Crystal, Space group, System, Method, Remark, Result, experiment
ZrTaV₂Ge₂, "P4mm, no. 99", -, PBEsol, -, mean atomic volume 15.6 Å³/atom, -
AgInTe₂ (silver indium telluride), "R3m, no. 160", -, PBEsol, -, bulk modulus B 43 GPa, "AgInTe2 (chalcopyrite, I-42d): bulk modulus 29.6 GPa"
Al₂Ge, "P6₃/mmc, no. 194", -, PBEsol+D3, -, formation energy from the elements 0.24 eV atom⁻¹, -
Sc₂TeSe, "P6̄m2, no. 187", -, r²SCAN-L, -, mean atomic volume 23.0 Å³/atom, -
Fr₂CsBiH₂F₄, "I4/mmm, no. 139", -, r²SCAN+D3(BJ), -, formation energy from the elements -1.84 eV atom⁻¹, -
B1 aluminum antimonide, -, -, r2SCAN, -, mean atomic volume 23.5 Å³/atom, AlSb (F-43m): volume 28.86 Å³/atom (diffraction)
OsSi₄As₄, "P1, no. 1", -, r2SCAN, -, static k value 17.1, -
CuSiO₃ (copper metasilicate), "Pmma, no. 51", -, LDA, not the ground state, largest atomic spin magnetic moment 0.640 Bohr magnetons, -
CsRb₂AsF₆, "R3, no. 146", -, PBEsol, -, static k value 10.8, -
SnSi₃, "Pmn2₁, no. 31", -, PET-OMat-S (machine-learned potential), -, formation energy from the elements 0.11 eV atom⁻¹, -
AlBAs₂, "R3m, no. 160", at 20 GPa, r2SCAN, -, calculated VBM–CBM gap 0.19 eV, -
Hf₂InS, "R3m, no. 160", keeping the Ti₂InS lattice, BLYP, -, calculated VBM–CBM gap 0.00 eV, -
Sr₂PtH₄, "I4/mmm, no. 139", biaxially strained by -2% in the (001) plane, LDA+SOC, -, mean atomic volume 13.1 Å³/atom, -
YScSb, "P4/nmm, no. 129", -, PBEsol, -, average DOS within approximately ±0.2 eV of the Fermi level 0.867 states/eV per atom; isotropic shear modulus μ (Hill approximation) 44.99 GPa; Hill Young's modulus EH 112.8 GPa; elastic stiffness c11 118.8 GPa; elastic stiffness c12 61.09 GPa; elastic stiffness c13 42.27 GPa, -
ZnBiI, "Cmcm, no. 63", uniaxial [001] strain of -1.6%, PBEsol0, doubtful, calculated VBM–CBM gap 1.22 eV, -
GaGe5, P-6m2, -, r2SCAN, -, "average DOS within approximately ±0.2 eV of the Fermi level 0.434 states/eV per atom; Drude plasma energy ħω_p averaged over directions 11.26 eV; in-plane Drude plasma frequency 11.55 eV; unscreened plasma frequency along c 10.66 eV; product of resistivity and electron mean free path, averaged over directions 5.761 10⁻¹⁶ Ω m²; in-plane ρ0 × λ (⊥ c) 5.492 10⁻¹⁶ Ω m²", -
La2TeSeHF, Imm2, -, HSE06, -, mean atomic volume 22.0 Å³/atom, -
Mg₅ZnO₆, "P4/mmm, no. 123", -, PET-MAD-S 1.6 (machine-learned potential), -, mean atomic volume 9.4 Å³/atom, -
HfTi₂V₆Mn₃, "Immm, no. 71", biaxially strained by -2.4% in the (001) plane, HISS, -, calculated VBM–CBM gap 0.00 eV, -
TiIrCu, Cmcm, -, PET-OMAD-S (machine-learned potential), -, mean atomic volume 13.7 Å³/atom, -
ScInO₃, "Pnma, no. 62", -, PBEsol, -, formation energy from the elements -2.50 eV atom⁻¹, -
TiNb₃C₄, "Pm3̄m, no. 221", -, LDA, -, mean atomic volume 10.6 Å³/atom, -
LaPtGe, "I4₁md, no. 109", -, HSE06, -, average DOS within approximately ±0.2 eV of the Fermi level 0.457 states/eV per atom, -
PtAg, Pmmn, -, mBEEF, -, mean atomic volume 15.8 Å³/atom, -
SrYScTe4, P2/m, -, PBEsol, -, bulk modulus B 34 GPa, -
CsGaSe₂, "C2/c, no. 15", -, LDA, -, mean atomic volume 31.5 Å³/atom, -
Ti₂MnB₂, "Cmmm, no. 65", -, PBEsol, -, mean atomic volume 10.2 Å³/atom, -
In₂BiSb, "P4mm, no. 99", -, HSEsol, -, average DOS within approximately ±0.4 eV of the Fermi level 0.258 states/eV per atom; frequency of the highest optical mode at Γ in the computed cell 146.6 cm⁻¹, -
calcite-type scandium borate, -, -, PET-OMAD-S (machine-learned potential), -, isotropic shear modulus μ (Hill approximation) 77.32 GPa; Hill Young's modulus EH 200.9 GPa; elastic stiffness c11 328.5 GPa; elastic stiffness c12 130.9 GPa; elastic stiffness c13 110.1 GPa; elastic stiffness c33 196.8 GPa, -
Sc2SbSe, R3m, -, r2SCAN, -, mean atomic volume 23.3 Å³/atom, -
Ba₂Rh, "Fm3̄m, no. 225", -, PET-OMat-S (machine-learned potential), -, formation energy from the elements -0.11 eV atom⁻¹, -
CaLaPdZn₂, "Imm2, no. 44", "(100)-plane biaxial strain: +2.4%, cell clamped out of plane", PBEsol, -, average DOS within approximately ±0.2 eV of the Fermi level 0.705 states/eV per atom; strain energy Es 9.812 meV atom⁻¹; mean in-plane normal stress in the tension-positive convention 2.805 GPa, -